Crystal & Space group & System & Method & Remark & Result & measured \\
\hline
AlNi2 & P-3m1, no. 164 & uniaxial strain ∥ [11-20]: +3% & LDA & - & density of states within about 0.2 eV of the Fermi level 0.493 states/eV per atom; energy relative to the unstrained cell 0.911 meV/atom; uniaxial stress, positive in tension 2.003 GPa & - \\
Co2Fe2Ni3Pt & P4mm, no. 99 & uniaxial strain ∥ [001]: -2% & MACE-MPA-0 (machine-learned potential) & - & energy relative to the unstrained cell 1.908 meV/atom; uniaxial stress, positive in tension -2.491 GPa & - \\
cubic PbZrO3 & Pm-3m & on the lattice of BaZrO3 & HSEsol & - & computed band gap 3.4 eV & - \\
Sn7C & P3m1 & - & GGA-PBEsol & - & formation energy 0.5 eV per atom & - \\
ordered Cd0.5Zn0.5O & P4/mmm, no. 123 & - & WC & doubtful & density of states within about 0.2 eV of the Fermi level 0.051 states/eV per atom & - \\
Na2NbO6Ta & R3, no. 146 & - & PBE0@PBE & - & computed smallest direct gap 6.964 eV & - \\
NbTi3Ge4 & Pmmm & +3% shear strain between [100] and [001] & GGA-PBEsol & - & computed band gap 0.0 eV & - \\
Ni5Pd2 & Immm, no. 71 & - & GGA-PBE & - & magnetic moment 0.6 μB per atom & - \\
NbSe6Sr2Ti & P4/mmm, no. 123 & - & GGA-PBE & - & computed band gap 0.0 eV & - \\
MnS & I-4m2, no. 119 & biaxial ε∥ = -1%, (001) plane & GGA-PBEsol & - & volume 19 Å³ per atom & unstrained MnS (F-43m): volume = 21.95 Å³/atom (diffraction) \\
thortveitite-type O7Si2Y2 & - & biaxial ε∥ = +1.5%, (001) plane & GGA-PBEsol & - & electron effective mass 0.53 electron masses & - \\
KLaMgMoO6 & F-43m, no. 216 & - & revTPSS & - & computed smallest direct gap 2.027 eV & - \\
Co3Rh3Ru2 & P3m1, no. 156 & +3% (0001) biaxial strain, out-of-plane dimension fixed & GGA-PBEsol & - & magnetic moment 0.8 μB per atom & - \\
CoFeN2 & P-4m2, no. 115 & biaxial ε∥ = +2.4%, (001) plane & SCAN & - & computed band gap 0.0 eV & - \\
GaIn5Se4Te2 & - & two-dimensional structure & LAK & - & computed band gap 1.8 eV & - \\
BaHf2O6Sr & P4/mmm, no. 123 & at a pressure of 4.5 GPa & HSE & doubtful: the pseudopotential, basis or grid may have caused an error & computed band gap 4.9 eV & - \\
Ge2SSe3Sn2 & R-3m, no. 166 & biaxial ε∥ = +2.4%, (0001) plane & GGA-PBE & - & energy relative to the unstrained cell 7.634 meV/atom; mean in-plane stress, positive in tension 2.015 GPa & - \\
Al2Cu & P4/mmm, no. 123 & at a pressure of 9 GPa & GGA-PBEsol & - & density of states within about 0.2 eV of the Fermi level 0.265 states/eV per atom; enthalpy relative to the I4/mmm structure 154.2 meV/atom & - \\
Fe5Co2PtNi2 & P4mm & - & rSCAN & - & density of states within about 0.2 eV of the Fermi level 0.701 states/eV per atom; spin polarisation near the Fermi level -61.20 %; largest spin moment on one atom 3.158 μB & - \\
GeS & Pnma, no. 62 & at the lattice parameters of GeSe & rev-vdW-DF2 & - & computed smallest direct gap 1.526 eV & unstrained GeS (Pnma): smallest direct gap = 1.59 eV (single crystal, 295 K, photoreflectance) \\
GaIn3N4 & P-43m & - & GGA-PBE & - & bulk modulus 131 GPa & - \\
Al3Ga2N6Y & Cm, no. 8 & - & MACE-MPA-0 (machine-learned potential) & without LO-TO splitting & highest zone-center phonon 776 cm⁻¹ & - \\
GaSb3Te6 & Cm, no. 8 & - & PBE+D3(BJ) & doubtful & density of states within about 0.2 eV of the Fermi level 0.110 states/eV per atom & - \\
ordered Cd0.25Zn0.75O & Cm, no. 8 & - & GGA-PBE & - & volume 13 Å³ per atom & - \\
Ge2Sb2S5 & - & sheet & WC & - & ionization energy 5.5 eV & - \\
NaNiO2 & P21/c, no. 14 & biaxial ε∥ = +2%, (001) plane & GGA-PBEsol & - & magnetic moment 0.2 μB per atom & - \\
ordered AlSe0.75S0.25 & P3m1, no. 156 & biaxial ε∥ = +2.4%, (0001) plane & PBE+D3(BJ) & - & electron effective mass 0.45 electron masses & - \\
NbW3S7Se & P3m1 & - & r2SCAN+D3(BJ) & - & formation energy -1.0 eV per atom & - \\
SnGe & C2/m & +4.5% biaxial strain in the (010) plane & PET-OMat-S (machine-learned potential) & - & lowest optical phonon at the zone centre (negative if imaginary) 49.23 cm⁻¹ & - \\
Al3PtRu4Ti2 & R3m, no. 160 & uniaxial strain ∥ [0001]: -3% & GGA-PBEsol & - & computed band gap 0.0 eV & - \\
GeMn3 & P63/mmc, no. 194 & - & GGA-PBE & - & volume 12 Å³ per atom & - \\
BiFe2O6Sc & R3, no. 146 & - & PET-OMat-S (machine-learned potential) & - & lowest optical phonon at the zone centre (negative if imaginary) 122.8 cm⁻¹ & - \\